Calculated properties

r2SCAN+rVV10 gives monoclinic PdC10N2H10Cl4 (space group C2/m, #12) a quadrupole coupling size (Cl) of 33.6 MHz and a highest NQR line (Cl) of 16.8 MHz.
DFT-r2SCAN gives tetragonal Zr2CrSi2 (space group P4/mbm, #127) a net magnetic moment of 0.00 μB/atom.
DFT-r2SCAN gives orthorhombic CaIn6Bi (space group Cmmm, #65) a resistivity times mean free path along worst axis of 14.1 ×10⁻¹⁶ Ω m².
r2SCAN+rVV10 predicts that monoclinic Ag3Br2Cl4 (space group C2/m, #12) has an electron mass (at 19° from the normal to the ab plane) of 0.91 m_e, an electron mass (along b) of 3.0 m_e and an electron mass (at 19° from a) of 17 m_e.
r2SCAN+rVV10 predicts that hexagonal LaP (space group P63/mmc, #194) has a wavelength (dip in reflectance) of 690 nm and a reflectance (dip in reflectance) of 31 %.
DFT-r2SCAN predicts that Eu2O2Te (space group I4/mmm) has a unscreened plasma energy of free electrons of 2.08 eV, a least unscreened plasma energy over polarisations of 0.51 eV, a lowest plasmon of 1.88 eV, a width of clear window above plasmon of 1.77 eV, a sunlight absorbed by an opaque piece of 67 % and a daylight through a 10 nm film of 94 %.
DFT-r2SCAN predicts that Mg4Ga5 (space group C2/m) has an elastic constant (C46) of 0.4 GPa.
r2SCAN+rVV10 gives monoclinic C12H10AgN3O5 (space group C2, #5) a volume of 9.9 Å³/atom. As measured, it has a volume of 10.73 Å³/atom (198 K, diffraction).
r2SCAN+U gives orthorhombic Y2FeO5 (space group Pnma, #62) a bulk over shear modulus of 2.38, a longitudinal sound speed of 6.88 km/s, a transverse sound speed of 3.57 km/s, a mean sound speed of 4.00 km/s, a Debye temperature of 503 K and a minimum lattice thermal conductivity of 1.4 W/(m K).
DFT-r2SCAN predicts that monoclinic Mg3IrZn2 (space group P2/m, #10) has an elastic constant (C46) of 0.1 GPa.
DFT-r2SCAN predicts that orthorhombic CoPdB (space group Fdd2, #43) has a net magnetic moment of 0.20 μB/atom.
r2SCAN+rVV10 predicts that monoclinic CsCdSbS3 (space group P21/m, #11) has an electrons per atom (filled shells, Sb 5p) of 2.3, an electrons per atom (filled shells, S 3p) of 4.9 and a band centre from the valence band top (filled shells, S 3p) of -1.87 eV.
DFT-r2SCAN predicts that orthorhombic Ba2Co3N2 (space group Cmce, #64) has an electron mass (along c) of 0.46 m_e, an electron mass (along a) of 1.1 m_e and an electron mass (along b) of 4.0 m_e.
DFT-r2SCAN gives tetragonal Nb4MoSi3 (space group I4/mcm, #140) an absorption of a small sphere in water (400 to 700 nm) of 12 μm²/μm³ and an absorption of a small sphere in water (700 to 1350 nm) of 3.7 μm²/μm³.
DFT-r2SCAN gives hexagonal Y3Rh9Si2Sb3 (space group P-62m, #189) a unscreened plasma energy of free electrons of 3.62 eV, a least unscreened plasma energy over polarisations of 1.79 eV, a lowest plasmon of 18.36 eV, a sunlight absorbed by an opaque piece of 44 %, a daylight through a 10 nm film of 25 % and a width of hyperbolic range of 0.00 eV.
r2SCAN+rVV10 gives orthorhombic K3MoO(SH)S3 (space group Pmn21, #31) an elastic constant (C44) of 10.5 GPa, an elastic constant (C55) of 13.4 GPa and an elastic constant (C66) of 11.5 GPa.
DFT-r2SCAN predicts that hexagonal V4AlSnC2 (space group P-6m2, #187) has an interband ε2 (0.5 eV) of 44, an interband ε2 (0.75 eV) of 55, an interband ε2 (1 eV) of 33, an interband ε2 (1.25 eV) of 19, an interband ε2 (1.5 eV) of 16 and an interband ε2 (2 eV) of 21.
DFT-HSE06 gives cubic SrCu4Sn (space group F-43m, #216) a computed least direct gap of 1.09 eV, a computed band gap with spin-orbit coupling of 0.38 eV and a computed least direct gap with spin-orbit coupling of 1.05 eV.
r2SCAN+rVV10 predicts that monoclinic NaH2AsO4·H2O (space group P21/m, #11) has a bulk modulus of 37 GPa.
r2SCAN+rVV10 gives tetragonal Sr2Ca4Sb3F2 (space group I4/mmm, #139) a nearest neighbours (Ca–F) of 2.43 Å, a nearest neighbours (Sr–F) of 2.65 Å and a nearest neighbours (Ca–Sb) of 3.14 Å.
DFT-HSE06 predicts that KMg4As3 (space group R-3m) has a computed least direct gap of 1.57 eV and a computed band gap with spin-orbit coupling of 1.49 eV.
DFT-r2SCAN gives tetragonal La2NiPt4Ga3 (space group P-4m2, #115) a resistivity times mean free path along worst axis of 32.6 ×10⁻¹⁶ Ω m².
r2SCAN shifted to the HSE06 gap gives Na3Ce2NpN6 (space group C2/m) a refractive index at long wavelengths of 2.60, an electronic permittivity of 6.78, a refractive index at 589 nm of 2.84, a birefringence at long wavelengths of 0.550, a birefringence at 589 nm of 0.680 and an onset of direct absorption at 1 per μm of 2.75 eV.
DFT-r2SCAN gives tetragonal Dy4Si2O7S3 (space group I41/amd, #141) a mean Bader basin volume (Dy) of 14.0 Å³, a mean Bader basin volume (Si) of 2.7 Å³, a mean Bader basin volume (O) of 13.0 Å³ and a mean Bader basin volume (S) of 26.1 Å³.
DFT-r2SCAN predicts that Hf2CoIrSb2 (space group Pm) has an electron mass (along a) of 1.1 m_e, an electron mass (along b) of 1.9 m_e and an electron mass (normal to the ab plane) of 26 m_e.
r2SCAN shifted to the HSE06 gap gives trigonal BaTiIrO6 (space group P312, #149) a refractive index at 589 nm (across c) of 2.90 and a refractive index at 589 nm (along c) of 2.38.
DFT-r2SCAN predicts that monoclinic Y3Pd2Ge4 (space group C2/m, #12) has a mean interband ε2 from 800 to 2500 nm of 27.
r2SCAN+rVV10 gives monoclinic Cu2SiTe3 (space group Cc, #9) a distance to the next valence band of 0.06 eV.
DFT-r2SCAN predicts that tetragonal La2MgPd4Al3 (space group P-4m2, #115) has a permittivity at 633 nm (ε1) of -8.8 and a permittivity at 633 nm (ε2) of 12.
DFT-r2SCAN gives tetragonal Y2Cu4GaSi3 (space group P-4m2, #115) a mean interband ε2 from 800 to 2500 nm of 24.
r2SCAN+rVV10 predicts that triclinic C2H4CuN8O2 (space group P-1, #2) has a mean electron effective mass of 5.40 m_e.
DFT-r2SCAN predicts that hexagonal Sc4P3Te (space group P63/mmc, #194) has a mean Bader charge (Sc) of 1.67 e, a mean Bader charge (P) of -1.81 e and a mean Bader charge (Te) of -1.26 e.